Mg₅In (R32) by r2SCAN -> plasma energy ħω_p (r2SCAN) 6.43 eV, r2SCAN square-wire resistivity ρ (w = 8 nm, T = 300 K) 18.4 μΩ-cm, r2SCAN electron-phonon resistivity at 77 K in the Ziman approximation 1.42 μΩ-cm, temperature coefficient of the phonon-limited resistivity at room temperature in r2SCAN 0.36 % per K, Drude momentum relaxation time at room temperature calculated with r²SCAN 14.3 fs, electrical resistivity anisotropy ratio (max/min) 1.40
PtCuBe₄ (R3m) by r2SCAN -> cell volume per atom 9.7 Å³/atom
HfPdGe (F-43m) by HSE06 -> theoretical minimum direct band gap 2.03 eV
InSb by QSGW with the vertex -> Eg (QSGW with vertex corrections) 0.29 eV, minimum vertical gap Eg,dir at the vertex-corrected QSGW level 0.29 eV [measured: band gap = 0.24 eV (zinc blende), band gap = 0.18 eV (sphalerite, at Γ)]
SrBi₃ (Pm3̄m) by r2SCAN -> magnetic moment 0.00 μB/atom
LiRhF₄ (P2₁/c), temperature: 300 by Boltzmann equation in PET-MAD, on a structure that the potential relaxed and DFT didn't -> relative coherence contribution to the lattice thermal conductivity at room temperature (BTE, machine-learned potential) 7 %, τ_4ph⁻¹/τ_tot⁻¹ for heat-carrying phonons at room temperature (machine-learned potential, Boltzmann equation) 10 %, phonon mean free path at 50% cumulative lattice thermal conductivity at room temperature (BTE, machine-learning potential) 12.1 nm
YCuS₂ (Pnma) by r2SCAN+rVV10 -> static dielectric constant ε0 14.1
SrPt₂Cd₂ (P4/mmm) by phonons alone in r2SCAN, at 300 K -> mean free path of conduction electrons at room temperature with the r2SCAN meta-GGA 16.4 nm